Simulation summary

## SrZnO2 (R-3m), +2% equibiaxial strain in (10-10)
r²SCAN results
ε(0): 6.9

## ZrCoPtZn (F-43m)
MS-B86bl results
DOS within ~0.2 eV of E_F: 0.319 states/eV per atom
average v_F: 5.007 10⁵ m/s
spin polarization near the Fermi level: 73.67 %
maximum atom-resolved spin moment: 1.378 μ_B

## SbRh3 (Pm-3m), +2.4% equibiaxial strain in (001)
WC+SOC results
DOS within ~0.2 eV of E_F: 0.642 states/eV per atom
average v_F: 3.071 10⁵ m/s

## Zr2N (R-3m)
SOGGA results
ΔE_f: -1.35 eV per atom

## CaMgSn (P4/nmm)
LDA (VWN) results
computed band gap: 0.00 eV

## Cd4Zn3S5Te2 (R3m)
r2SCAN+D3(BJ) results
remark: doubtful: the gap is so narrow that the bands may be crossed or inverted
computed band gap: 0.05 eV

## InSiTe3 (P-31m), +0.8% biaxial strain in the (0001) plane
LDA results
remark: doubtful: the gap is so narrow that the bands may be crossed or inverted
computed smallest direct gap: 0.573 eV

## 27R-SiC, -1.5% [1-100] uniaxial strain
MACE-MPA-0 (machine-learned potential) results
lowest zone-center optical phonon frequency (negative if imaginary): 91.65 cm-1

## kotulskite (PdTe), -1.5% [0001] uniaxial strain
HISS results
computed band gap: 0.00 eV
experiment: unstrained PdTe (P63/mmc): band gap = 0 eV (a metal, no gap)

## ZrFe4Au (F-43m), (001)-plane biaxial strain: -1.5%, cell clamped out of plane
HSE06 results
computed band gap: 0.00 eV

## Zn2SnPbSb4 (I-4), P = 6 GPa
r²SCAN results
remark: without LO-TO splitting
highest optical phonon frequency at Γ: 239 cm-1

## Al2O3 (R3m), +2.4% biaxial strain in the (10-10) plane, other dimensions held
rMS-RPBEl results
strain energy E_s: 14.21 meV/atom
average in-plane stress (tensile positive): 10.14 GPa

## alpha-Zn2V2O7 (C2/c), -0.5% [001] uniaxial strain
r2SCAN0 results
volume per atom: 13.0 A^3/atom
experiment: unstrained Zn2V2O7 (C2/m): volume = 12.71 Å³/atom (diffraction)

## Au2As (Fm-3m)
MACE-MPA-0 (machine-learned potential) results
ΔE_f: 0.16 eV per atom

## 3R beta-CuCNS
HSE06+BSE results
binding energy E_bind of the lowest momentum-direct exciton: 0.321 eV
excitation energy of the lowest-lying bright excitonic state: 3.543 eV
index of refraction at 589 nm (excitons included): 2.410

## HSbS2 (C2/m), +2.4% biaxial strain in the (010) plane, other dimensions held
r2SCAN+D3(BJ) results
strain energy E_s: 2.862 meV/atom
average in-plane stress (tensile positive): 0.823 GPa

## D022 VPt3 (I4/mmm), -0.75% uniaxial strain along [110]
PBEsol results
remark: without LO-TO splitting
highest optical phonon frequency at Γ: 189 cm-1

## NbPt4 (I4/m)
MACE-MPA-0 (machine-learned potential) results
volume per atom: 16.0 A^3/atom

## NaGeSb (R3m)
PET-OMat-S (machine-learned potential) results
volume per atom: 28.6 A^3/atom

## AgBi3O6 (P2/m), in the unit cell of CuBi3O6
r²SCAN results
computed smallest direct gap: 0.880 eV

## Zr4In2BC (P-3m1)
vdW-DF3-opt2 results
DOS within ~0.2 eV of E_F: 0.490 states/eV per atom

## TaNiGe (P-6m2)
OFR2 results
ΔE_f: -0.30 eV per atom

## Hg2Zn3SSe4 (R3m), +1.2% biaxial strain in the (11-20) plane
Stillinger-Weber (force field) results
lowest zone-center optical phonon frequency (negative if imaginary): 33.49 cm-1

## MgCdZnO3 (Imm2)
PET-MAD-S 1.6 (machine-learned potential) results
volume per atom: 13.1 A^3/atom